Calculated properties

| Compound | Symmetry | System | Method | Volume [Å³/atom] | measured |
|---|---|---|---|---|---|
| Al<sub>2</sub>Ge<sub>2</sub>O<sub>7</sub> | P-1, triclinic | - | r²SCAN | 9.1 | Al2Ge2O7 (C2/c): volume 11.39 Å³/atom (diffraction) |
| Fe7Co8Sn | R-3m | - | r²SCAN | 11.9 | - |
| SiB<sub>3</sub>N<sub>4</sub> | R-3m, rhombohedral | - | r²SCAN | 10.1 | - |
| LiAlCl4 | P21/c | - | r²SCAN0 | 24.6 | volume 24.63 Å³/atom (diffraction) |
| Mn3Ni | I4/mmm | - | r²SCAN | 12.9 | - |
| SbAs | Pbam, orthorhombic | - | r²SCAN+rVV10 | 27.5 | SbAs (R-3m): volume 25.35 Å³/atom (diffraction) |
| In<sub>2</sub>AlTe<sub>3</sub> | C2/m, monoclinic | - | r²SCAN+rVV10 | 34.4 | - |
| LuCr2Zn4 | I4/mmm | - | r²SCAN | 15.8 | - |
| CrAs | P213 | no spin | r²SCAN | 13.3 | CrAs (Pnma): volume 15.57 Å³/atom (diffraction) |
| CuF | Pnma, orthorhombic | - | r²SCAN+U | 11.6 | - |
| SrMg<sub>2</sub>O<sub>3</sub> | P4<sub>2</sub>/mnm, tetragonal | - | r²SCAN | 15.0 | - |
| TiMn<sub>2</sub>C | I4/mmm, tetragonal | - | r²SCAN | 12.0 | - |
| Ta<sub>3</sub>Ge | P4<sub>2</sub>/n, tetragonal | - | r²SCAN | 17.2 | - |
| Cu<sub>2</sub>MoTe<sub>4</sub> | I-42m, tetragonal | non-spin-polarized | r²SCAN+rVV10 | 27.6 | - |
| MnO | P4<sub>2</sub>/mnm, tetragonal | - | HSE | 13.8 | MnO (Fm-3m): volume 10.97 Å³/atom (diffraction) |
| BiNbO4 | P3 | - | r²SCAN | 21.0 | BiNbO4 (P-1): volume 13.55 Å³/atom (diffraction) |
| FeO | I-4m2, tetragonal | - | r²SCAN+U | 12.0 | FeO (R-3m): volume 10.05 Å³/atom (10 K, diffraction) |
| ZrTi2N4 | Pnma | - | r²SCAN | 10.3 | - |
| Ru<sub>4</sub>B | P6<sub>3</sub>/mmc, hexagonal | - | r²SCAN | 12.2 | - |
| V(AsO3)(O2) | Cc | - | r²SCANh | 15.8 | V(AsO3)(O2) (P21/c): volume 11.92 Å³/atom (298 K, diffraction) |
| Co<sub>4</sub>Zn | R-3m, rhombohedral | - | r²SCAN | 11.2 | - |
| WNi<sub>3</sub>P<sub>4</sub> | P2<sub>1</sub>/m, monoclinic | - | r²SCAN+rVV10 | 12.8 | - |
| NiSb2Te5 | C2/m | - | r²SCAN+rVV10 | 29.0 | - |
| Ti<sub>5</sub>FeSb<sub>2</sub> | I4/mcm, tetragonal | - | r²SCAN | 17.4 | volume 17.76 Å³/atom (diffraction) |